Ga₅P₄As (space group Cm) by DFT-PBEsol (remark: without LO-TO splitting) -> top zone-centre optical mode 378 cm^-1
CdZn₂SSe₂ (space group P3m1), (112̄0) slab, 10.1 Å thin film by hybrid DFT (HSE06) -> electron affinity (EA) 3.61 eV
InVSe₄ (space group Pmn2₁) by vdW-DF-C09 (remark: doubtful: it includes the strain energy of another functional's geometry) -> formation energy per atom -0.47 eV/atom
Y₂ScAlO₆ (space group P6̄m2), (112̄0) slab, 3.5 Å thin film by LAK -> ionization potential 6.21 eV
Ni3Ti-type HfPd₃, Ta-for-Hf substitution (site 1 of 2), doped with 25% tantalum by DFT-PBE -> lattice parameter a 5.631 Å, c-axis length 9.314 Å, average bond length at the dopant site (12 nearest neighbors) 2.811 Å, relative variation of the volume per atom -0.736 %
Cu2O (space group Pn-3m), (111) surface, 4.9 Å film by DFT-PBE -> ionization potential 5.28 eV; vs measured: ionisation energy = 5.78 eV ((111) face, 90 K, 6 eV laser photoemission)
thallium bismuth selenide (TlBiSe₂) (space group R3̄m), neutral interstitial Bi, vs. pure elements, 28 atoms/cell by PET-MAD-S 1.6 (machine-learned potential) -> formation energy 2.04 eV
Hf₃Zr₂C₂N₃ (space group Cm), neutral vacant Hf site (site 1 of 3), 30-atom simulation cell by DFT (r2SCAN) -> density of states within about 0.4 eV of the Fermi energy 0.194 states/eV per atom
Cd3SSeTe (space group P3m1), (11-20) surface, 6.6 Å film by hybrid DFT (HSE06) -> ionization potential 6.13 eV
HfThSi₂O₈ (space group I4̄m2), F-for-O substitution (site 1 of 2), 1/24 substitution by DFT-PBEsol (remark: doubtful) -> maximum site-projected spin moment 0.208 μ_B
TiNi₂Al₃ (space group P3̄m1), neutral vacant Al site (next to 6 Al and 6 Ni), vs. pure elements, 24 atoms/cell by PET-OMat-S (machine-learned potential) -> formation energy 2.00 eV
WSiC₂ (space group P3m1), neutral Li in an interstitial position, vs. pure elements, 32 atoms/cell by DFT-PBEsol -> formation energy 0.77 eV
TiFeSb4 (space group I422), (100) surface, 6.6 Å film by SevenNet-l3i5 (machine-learned potential) -> E_surf 0.14 J m⁻²
ScHfCu2 (space group P4/mmm) by DFT-PBE -> density of states within about 0.4 eV of the Fermi energy 0.985 states/eV per atom
SiAl₂ (space group P3̄m1), (101̄0) slab, 22.2 Å thin film by DFT-PBE -> calculated band gap Eg 0.00 eV
InAl₂P₂As (space group P3m1) by PBEsol+D3 (remark: doubtful: it includes the strain energy of another functional's geometry) -> formation energy per atom -0.40 eV/atom
CdZnIn₄O₈ (space group F4̄3m), N-for-O substitution (next to 3 In and 1 Zn), doped with 6.25% nitrogen by WC -> calculated largest gap near EF 0.350 eV, calculated energy of the lowest unoccupied state relative to the highest occupied state 0.000 eV
NbWGeSi₃ (space group Amm2), (010) slab, 6.9 Å thin film by DFT-PBEsol -> work function φ 4.31 eV
Mg₃Li₂Au (space group P3̄m1) by DFT-PBE (remark: doubtful: it includes the strain energy of another functional's geometry) -> formation energy per atom -0.32 eV/atom
In₂GaN₃ (space group P3m1), neutral vacant Ga site (site 1 of 2), vs. pure elements, 36 atoms/cell by PET-OMat-S+D3(BJ) (machine-learned potential) -> formation energy 6.40 eV
TaW3Se8 (space group P-6m2) by PBE+D3(BJ) (remark: doubtful) -> density of states within about 0.4 eV of the Fermi energy 0.202 states/eV per atom
HfTa₂Si₆ (space group C222), (001) slab, 13.3 Å thin film by DFT-PBEsol -> work function φ 4.25 eV
NbWSe₂Te₂ (space group P6̄m2), neutral vacant Se site, vs. pure elements, 24 atoms/cell by DFT (LDA) (remark: doubtful: it includes the strain energy of another functional's geometry) -> formation energy 2.53 eV
Pd2Au (space group Cmcm), (001) surface, 4.0 Å film by DFT-PBEsol -> density of states within about 0.2 eV of the Fermi energy 1.349 states/eV per atom
HfSnSi2O8 (space group I-4m2), Sc substituting for Sn, 1 in 4 by PET-OMat-S (machine-learned potential) -> energy of substitution -4.50 eV
SrSnS3 (space group Pnma), (010) surface, 3.9 Å film by PBE0@PBE -> calculated direct gap Eg,dir 4.504 eV
YSeH (space group P6̄m2), (112̄0) slab, 3.8 Å thin film by DFT-PBEsol -> ionization potential 5.61 eV
KLiNb₂O₆ (space group R3) by MACE-MPA-0+D3(BJ) (machine-learned potential) -> V/N 12.7 Å^3/atom
C11b tungsten disilicide, (001) slab, 3.9 Å thin film by DFT-PBEsol -> ⟨dNN⟩ 2.515 Å, distance between the top and bottom atomic planes of the slab 2.481 Å, minimum distance between any two atoms 2.481 Å
TaNbO₅ (space group Pmn2₁) by MACE-MPA-0 (machine-learned potential) -> V/N 14.4 Å^3/atom
MgCd₄Se₃Te₂ (space group Cm), neutral vacant Te site (next to 4 Cd), vs. pure elements, 30 atoms/cell by DFT (r2SCAN) -> formation energy 2.67 eV
Pb₂SeTe (space group R3̄m) by HSE06@PBE -> calculated largest gap near EF 0.930 eV, calculated energy of the lowest unoccupied state relative to the highest occupied state 0.930 eV; vs measured: PbSe0.5Te0.5 (alloy, Fm-3m): band gap = 0.3 eV (300 K, optical gap)